[r²SCAN] bixbyite In₂O₃ (space group Ia3̄) (remark: without LO-TO splitting): highest Γ-point phonon frequency = 620 cm^-1 [lab value: highest zone-centre phonon 636 cm⁻¹ (at 10 K, by Raman spectroscopy, on a single crystal)]
[HSE] Cd₂HgSeTe₂ (space group P3m1): calculated minimum direct band gap = 0.249 eV
[LDA] NiCo₃Si₈ (space group Cmmm), +1% (001) biaxial strain: volume = 12.5 Å³/atom
[r²SCAN] Fe3PtNi (space group P4mm): electronic DOS in a window of about ±0.2 eV centered on the Fermi energy = 0.632 states/eV per atom, electron spin polarization in an energy window around E_F = -60.40 %, largest atomic spin magnetic moment = 3.294 μ_B
[HSE] ordered Cd₀.₅Zn₀.₅Te (space group P3m1): calculated minimum direct band gap = 1.544 eV
[GGA-PBEsol] B2 RuAl (space group Pm-3m), +3% biaxial strain in the (001) plane: density = 7.801 g/cc, ⟨d_NN⟩ = 2.608 angstrom, min. Ru–1NN distance = 2.608 angstrom, longest Ru–neighbour distance in the first coordination sphere = 2.608 angstrom, ε_zz (z normal to the (001) plane) = -2.546 % [lab value: unstrained RuAl (B2, Pm-3m): density 7.95 g/cm³]
[r²SCAN] Ti₂AgNaRb₂O₆ (space group C2): volume = 15.2 Å³/atom
[PET-OMAD-S (machine-learned potential)] LiLaSnP2 (space group Pmmm): volume = 20.5 Å³/atom